Calculated properties

Within evGW0@PBEsol, wurtzite InP in P63mc is found to have a calculated band gap Eg of 1.2 eV. Measurements on InP (P63mc) find a band gap of 1.42 eV (nanostructure, 300 K, photoluminescence). Sb₃GaSe₂S₂Te₂ in Cm, #8 was studied in HSE06+D3(BJ), where its calculated band gap Eg equals 1.1 eV. Within DSH+SOC, HgPb₂S₂Se in P3̄m1, #164 is found to have a calculated band gap Eg of 0.6 eV. Within PBEsol+U, Al₄NbEr in F4̄3m, #216 is found to have a calculated band gap Eg of 0.0 eV. Ga₂In₄P₃As₃ in P3m1, #156 was studied in HSE06, where its calculated band gap Eg equals 0.8 eV. RbKMgO2 in I4mm (on the lattice of RbKCdO2) was studied in PBEsol+U, where its calculated band gap Eg equals 1.0 eV. Within HSE06, InB₄PSb₃As in P1, #1 is found to have a calculated band gap Eg of 1.2 eV. Pt7Ni in Fm-3m was studied in N12, where its calculated band gap Eg equals 0.0 eV. Within HSEsol+SOC, In₃Pd₂Au in P4/mmm, #123 is found to have a calculated band gap Eg of 0.0 eV. Within LDA, Hg₄Se₃Te in R3m, #160 (-1.2% (112̄0) biaxial strain) is found to have a calculated band gap Eg of 0.0 eV. Within HSE06, LaPdP in P-6m2 is found to have a calculated band gap Eg of 0.0 eV. Within GLLB-SC, Ga2AlSb3 in P3m1 is found to have a calculated band gap Eg of 0.4 eV. NaBa2SbO in P4/mmm was studied in ωB97X, where its calculated band gap Eg equals 4.4 eV. Within r2SCAN+D3(BJ), Sc₂Te₂S in R3̄m, #166 (remark: doubtful: the gap is so narrow that the bands may be crossed or inverted) is found to have a calculated band gap Eg of 0.1 eV. Within rev-vdW-DF2, Zr₂IClBr₄ in Pm, #6 (remark: doubtful: the gap is so narrow that the bands may be crossed or inverted) is found to have a calculated band gap Eg of 0.0 eV. Nb₂Hf in Cmmm, #65 (lattice fixed to that of TaNb₂) was studied in MS1, where its calculated band gap Eg equals 0.0 eV.